Computed values

* scandium gallium aluminum nitride ScGaAl2N4 (Pmm2): vdW-DF2 effective mass of electrons 0.71 m0
* GaAl7N4P4 (R3m): PET-OMAD-S (machine-learned potential) G_Hill 49.11 GPa, Young's modulus E in the Hill approximation 129.1 GPa, elastic tensor component C11 172.4 GPa, elastic tensor component C12 79.95 GPa, elastic tensor component C13 71.54 GPa, elastic tensor component C33 265.5 GPa
* cubic MnZrF6, +0.5% biaxial strain in the (001) plane: PET-OMat-S (machine-learned potential) total energy per atom referenced to zero strain 0.483 meV/atom, mean biaxial stress (tension positive) 0.842 GPa
* CsCuClI (Cmcm): DD-RSH-CAM calculated band gap Eg 5.17 eV
* Rh-Zn-Al compound Rh2ZnAl (P4/mmm): r2SCAN bulk resistivity × MFP, basal plane 11.22 10⁻¹⁶ Ω m², ρλ figure of merit for c-axis transport 12.80 10⁻¹⁶ Ω m²
* antiperovskite Mn3SnN (Pm-3m): MS0 net spin moment 2.06 Bohr magnetons per atom [observed: saturation moment per atom 0.396 μB (perovskite, ferromagnetic, per Mn atom)]
* SrCuAgPbSSe3 (P1): PBEsol K0 37 GPa
* Na2Mg2PAs (P4mm): HSE06 effective mass of electrons 0.19 m0
* K2AgOBr (P4/mmm): r2SCAN K0 33 GPa
* Ge4SnSSe4 (R3m), +2.25% uniaxial strain along [1-100]: HSE06 calculated direct gap Eg,dir 0.611 eV, total energy per atom referenced to zero strain 2.099 meV/atom, uniaxial stress (tension positive) 1.147 GPa
* BiAsTe3 (P21/m): PET-OMAD-S (machine-learned potential) G_Hill 11.40 GPa, Young's modulus E in the Hill approximation 29.95 GPa, isotropic Poisson ratio (VRH) 0.314, polycrystalline P-wave velocity 2.450 km s⁻¹, polycrystalline transverse sound velocity 1.277 km s⁻¹, Debye temperature from elastic constants 134.4 K
* Ba2OPo (P4/nmm): r²SCAN+D4 heat of formation -2.39 eV/atom
* Li6PO5I (F-43m): AFQMC atomisation energy per atom 4.494 eV/atom
* ordered Sn0.125Si0.875 (P-4m2): PBEsol (remark: without LO-TO splitting) highest optical phonon frequency at Γ 485 cm⁻¹
* Pd-Ag-Zn compound Pd2AgZn (Fm-3m), at 16 GPa: SCAN+rVV10 D(E) averaged from about 0.2 eV below to about 0.2 eV above EF 0.158 states/eV per atom, mean Fermi speed 10.89 10⁵ m/s
* GaAlAsSb (P3m1): PBEsol heat of formation -0.22 eV/atom
* scandium copper silicide ScCuSi (P63/mmc): PET-MAD-S 1.6 (machine-learned potential) G_Hill 63.95 GPa, Young's modulus E in the Hill approximation 158.4 GPa, elastic tensor component C11 232.0 GPa, elastic tensor component C12 76.79 GPa, elastic tensor component C13 67.29 GPa, elastic tensor component C33 102.3 GPa
* potassium copper phosphide KCu4P3 (R-3m): PBEsol K0 70 GPa
* In4Al2AsBi5 (P3m1): PET-MAD-S 1.6 (machine-learned potential) G_Hill 21.17 GPa, Young's modulus E in the Hill approximation 54.25 GPa, elastic tensor component C11 74.39 GPa, elastic tensor component C12 27.49 GPa, elastic tensor component C13 22.54 GPa, elastic tensor component C33 77.71 GPa
* Ba-Au-In compound BaAu2In (R-3m): PBEsol elastic tensor component C13 33.62 GPa, elastic tensor component C33 58.34 GPa, elastic tensor component C44 16.59 GPa, polarization-averaged intraband plasma energy 5.365 eV, ħω_p,ab 6.162 eV, direction-averaged ρλ 14.37 10⁻¹⁶ Ω m²
* CuAgB2S2Se2 (C2), +1.6% biaxial strain in the (010) plane: PBEsol average volume per atom 16.2 Å3/atom
* ordered Si0.5Ge0.125Sn0.375 (Amm2): MACE-MPA-0 (machine-learned potential) heat of formation 0.13 eV/atom
* Ga-Sn compound Ga4Sn (C2/m): PBEsol average volume per atom 20.7 Å3/atom
* cadmium tin oxide Cd2SnO4 (Pbam): r2SCAN calculated density 7.621 g cm⁻³, average nearest-neighbor distance ⟨dNN⟩ 2.129 angstrom, lattice parameter a 5.587 angstrom, cell parameter along the b axis 9.934 angstrom, lattice constant c 3.200 angstrom, average distance between Cd and its 7 nearest neighbours 2.434 angstrom [observed: a = 5.546, b = 9.888, c = 3.193 Å (diffraction, on the paper's own axes)]
* AgHg2InSe2S2 (Fmm2): r2SCAN average distance between Se and its 4 nearest neighbours 2.650 angstrom
* zirconium vanadium sulfide ZrVS4 (P2/m): LDA D(E) averaged from about 0.4 eV below to about 0.4 eV above EF 0.611 states/eV per atom, spin polarisation in the vicinity of the Fermi level 53.80 %, maximum local spin moment 0.867 μ_B
* Ta-Ru compound TaRu (Cmmm): r2SCAN D(E) averaged from about 0.2 eV below to about 0.2 eV above EF 0.800 states/eV per atom, mean Fermi speed 4.662 10⁵ m/s, polarization-averaged intraband plasma energy 5.936 eV, direction-averaged ρλ 7.517 10⁻¹⁶ Ω m²
* molybdenum gallium oxide MoGaO4 (I41md): r2SCAN heat of formation -2.03 eV/atom
* potassium gallium selenide KGaSe2 (C2/c): r2SCAN static εr 7.8
* Li5PS (P4/mmm), +0.8% uniaxial strain along [001]: HSE06 calculated band gap Eg 2.07 eV
* indium manganese zinc fluoride In2MnZnF6 (Fm-3m), +2% biaxial strain in the (110) plane, other dimensions held: r2SCAN lowest optical phonon frequency at Γ (imaginary shown as negative) -47.21 cm⁻¹
* Mg-Ca compound Mg3Ca (I4/mmm), on the lattice of Mg3Y: vdW-DF-cx D(E) averaged from about 0.2 eV below to about 0.2 eV above EF 0.641 states/eV per atom